DFT results

crystal, space group, case, experimental value, theory, remark, volume per atom [Å3/atom]
ScSi2, I41/amd, -, ScSi2 (P6/mmm): volume 14.97 Å³/atom (diffraction), PBEsol, -, 17
tantalum phosphide (TaP), "I4₁md, No. 109", "biaxial ε_∥ = +3%, (100) plane", -, r²SCAN, -, 16
RbKH2S2O6, P1, +3% uniaxial strain along [001], -, HSE06, -, 15
K2SnHfSe4, Imma, -, -, PBEsol, -, 27
TaMo₈, "I4/mmm, No. 139", -, -, SevenNet-0 (machine-learned potential), -, 16
HfAuSiAs, "P4/nmm, No. 129", -, -, LDA, -, 17
delafossite copper aluminum oxide, "R3̄m, No. 166", -, volume 10.04 Å³/atom (diffraction), r²SCAN, -, 10
Ruddlesden-Popper Ba₄Zr₃S₁₀, "I4/mmm, No. 139", "ε_[110] = +3%, uniaxial", -, r2SCAN+SOC, -, 27
Y₄PSe₂Te, "P2/m, No. 10", -, -, TPSS, -, 25
ZnCu3S4, P-43m, -, -, r²SCAN, -, 18
C₃H₆NSb, "C2/c, No. 15", -, "volume 12.48 Å³/atom (173 K, diffraction)", r2SCAN+D3(BJ), doubtful, 12
HfZr₂N₃, "P2₁/m, No. 11", -, -, PBEsol, -, 12